Calculated properties

GdScO3 (Pnma, orthorhombic)
functional: PBEsol, on the structure from r²SCAN, of the electrons alone, at long wavelengths
PBEsol refractive index: 2.248
optical birefringence from the PBEsol functional: 0.061
experiment: GdScO3 (Pnma): refractive index 2.17 (film, ellipsometry at 400 nm)

GdVO4 (I41/amd, tetragonal)
functional: PBEsol, on the structure from r²SCAN, of the electrons alone, at long wavelengths
PBEsol refractive index: 2.113
optical birefringence from the PBEsol functional: 0.216

double perovskite Ba2InNbO6
functional: PBEsol, on the structure from r²SCANh, of the electrons alone, at long wavelengths
PBEsol refractive index: 2.229
optical birefringence from the PBEsol functional: 0.000

GdAlO3 perovskite
functional: PBEsol, on the structure from r²SCAN, of the electrons alone, at long wavelengths
PBEsol refractive index: 2.147
optical birefringence from the PBEsol functional: 0.033

Be2Si2AsP3 (C2, monoclinic)
functional: PBEsol, on the structure from r²SCANh, of the electrons alone, at long wavelengths
PBEsol refractive index: 3.158
optical birefringence from the PBEsol functional: 0.040

FeSi-type RuSi
functional: PBEsol, on the structure from r²SCAN0, of the electrons alone, at long wavelengths
PBEsol refractive index: 6.681
optical birefringence from the PBEsol functional: 0.000

CaLaCrTiO6 (Pc, monoclinic)
functional: PBEsol, on the structure from r²SCAN+U, of the electrons alone, at long wavelengths
PBEsol refractive index: 2.698
optical birefringence from the PBEsol functional: 0.043

CrO(PO4) (P4/n, tetragonal)
functional: PBEsol, on the structure from r²SCAN+rVV10, of the electrons alone, at long wavelengths
PBEsol refractive index: 2.295
optical birefringence from the PBEsol functional: 0.392

CdNpO4 (Cmmm, orthorhombic)
functional: PBEsol, on the structure from r²SCAN, of the electrons alone, at long wavelengths
PBEsol refractive index: 2.443
optical birefringence from the PBEsol functional: 0.595

pyrochlore La2Hf2O7 (Fd-3m)
functional: PBEsol, on the structure from r²SCAN, of the electrons alone, at long wavelengths
PBEsol refractive index: 2.166
optical birefringence from the PBEsol functional: 0.000

Gd3Ga5O12 garnet
functional: PBEsol, on the structure from r²SCAN, of the electrons alone, at long wavelengths
PBEsol refractive index: 2.093
optical birefringence from the PBEsol functional: 0.000
experiment: refractive index 1.943 (garnet, single crystal, laser crystal)

BaB2S4 (Cc, monoclinic)
functional: PBEsol, on the structure from r²SCANh, of the electrons alone, at long wavelengths
PBEsol refractive index: 2.222
optical birefringence from the PBEsol functional: 0.172